BaCuLuSe3 (Cmcm, #63)
functional: optB88-vdW
calculated lowest direct band-gap energy E_dir: 1.257 eV

LiKSTe4 (I-4)
functional: MS-B86bl
calculated lowest direct band-gap energy E_dir: 0.538 eV

InLa2O6Sc (R-3, #148)
functional: MS-PBEl
calculated lowest direct band-gap energy E_dir: 4.871 eV

AsGeNa (P6_3mc, #186), using the NaGeP cell parameters
functional: HSE06
calculated lowest direct band-gap energy E_dir: 2.008 eV

ordered In0.5Ga0.25Al0.25Te (C2, #5)
functional: DD-RSH-CAM+SOC
calculated lowest direct band-gap energy E_dir: 1.204 eV

As2BaGeO8 (C2/m, #12), (001) plane strained biaxially by -3%, remaining dimensions unchanged
functional: HSE06
calculated lowest direct band-gap energy E_dir: 5.305 eV

cadmium orthogermanate (I-42m, #121)
functional: evGW0@r²SCAN
calculated lowest direct band-gap energy E_dir: 3.520 eV

ordered Ga0.75Al0.25P0.25As0.75 (Pmm2, #25), (001) plane strained biaxially by +3%, remaining dimensions unchanged
functional: HSE06
calculated lowest direct band-gap energy E_dir: 1.392 eV

CsAg2RhF6 (R-3), +1.6% uniaxial strain along [11-20], other dimensions held
functional: HSE12s+SOC
calculated lowest direct band-gap energy E_dir: 4.550 eV

BaZrAs2O8 (C2/m), on the lattice of BaTiAs2O8
functional: GW (G₀W₀@HSE06)
calculated lowest direct band-gap energy E_dir: 7.300 eV

Sc4Si3GeO14 (Pm)
functional: HSE06
calculated lowest direct band-gap energy E_dir: 6.588 eV

Cs2S4ScY (P-3m1, #164)
functional: evGW@r²SCAN
calculated lowest direct band-gap energy E_dir: 4.915 eV

half-Heusler LiAlSn (F-43m)
functional: B3LYP
calculated lowest direct band-gap energy E_dir: 2.115 eV

Mg3S2Te4Zn3 (P3m1, #156), using the Cd3Zn3S2Te4 cell parameters
functional: HSE06
calculated lowest direct band-gap energy E_dir: 1.412 eV

ordered Sc0.5Ga0.5N (C2/m, #12)
functional: rVV10
calculated lowest direct band-gap energy E_dir: 1.452 eV

B7N5P2 (I-4m2, #119), P = 20 GPa
functional: PBEsol
calculated lowest direct band-gap energy E_dir: 0.703 eV

copper(I) cyanide (P6mm, #183)
functional: optB88-vdW
remark: doubtful: it relaxed to a cell whose proportions differ from the given one's by over 8%
calculated lowest direct band-gap energy E_dir: 1.507 eV

ordered Cu2ZnSi0.5Ge0.5S4 (Pm, #6)
functional: HSE06
calculated lowest direct band-gap energy E_dir: 2.134 eV

GaInS3 (Cmc2_1, #36)
functional: HSE06+D3
calculated lowest direct band-gap energy E_dir: 3.073 eV
expt.: GaInS3 (P61): band gap 2.73 eV (imaging spectroscopic ellipsometry)

CsSScSe (R3m, #160)
functional: r2SCAN
calculated lowest direct band-gap energy E_dir: 2.405 eV

Cu2GeHgS2Te2 (C2, #5), biaxial ε∥ = +1%, (010) plane
functional: MS2
remark: doubtful: the gap is so narrow that the bands may be crossed or inverted
calculated lowest direct band-gap energy E_dir: 0.025 eV

PS3Tl3 (R3m, #160)
functional: GLLB-SC
calculated lowest direct band-gap energy E_dir: 2.163 eV

Br2H5N (Imm2, #44), P = 6 GPa
functional: HSE06+D3
calculated lowest direct band-gap energy E_dir: 6.192 eV

ordered W0.5Mo0.5O2 (R3m, #160)
functional: DD-RSH-CAM
calculated lowest direct band-gap energy E_dir: 2.212 eV